Simulation summary

| Formula | Symmetry | System | Method | Cell volume per atom [Å^3/atom] | measured |
|---|---|---|---|---|---|
| boron nitride (BN) | P6₃/mmc | under biaxial strain of +0.5% in the (0001) plane | rVV10 | 9.3 | unstrained BN (P63/mmc): volume 9.04 Å³/atom (diffraction) |
| Ca4ZnO5 | R-3m | - | SevenNet-l3i5 (machine-learned potential) | 13.3 | - |
| CrS2 | Fd-3m | started as Fd-3m | rev-vdW-DF2 | 17.2 | - |
| InAlO₃ | R32 | - | MACE-MPA-0 (machine-learned potential) | 10.8 | - |
| CuInOS | R3m | - | DFT-PBEsol | 14.6 | - |
| Ta3NbO10 | P4mm | - | DFT-PBEsol | 18.8 | - |
| hafnium oxysulfide (HfOS) | P2₁3 | - | WC | 15.1 | - |
| NaLiSO | P3m1 | - | DFT-PBE | 17.1 | - |